How well do first-principles methods describe fluorite PrO2 (Fm-3m)?

### Band gap
| source | value | notes |
|---|---|---|
| r2SCAN | 0.00 eV | calculated |
| HSE03 | 0.00 eV | calculated |
| PBEsol | 0.00 eV | calculated |
| PBEsol+U | 0.00 eV | calculated |
| LDA | 0.00 eV | calculated |
| expt. | 2.0 eV | fluorite, powder, diffuse reflectance |

### Volume
| source | value | notes |
|---|---|---|
| PBEsol+U | 13.41 Å³/atom | calculated |
| PET-OMat-S (machine-learned potential) | 15.6 Å³/atom | calculated |
| PBEsol | 12.81 Å³/atom | calculated |
| r2SCAN | 13.17 Å³/atom | calculated |
| expt. | 13.08 Å³/atom | diffraction |

### Lattice constant a
| source | value | notes |
|---|---|---|
| PBEsol | 5.357 Å | calculated |
| expt. | 5.39 Å | fluorite type (C1) |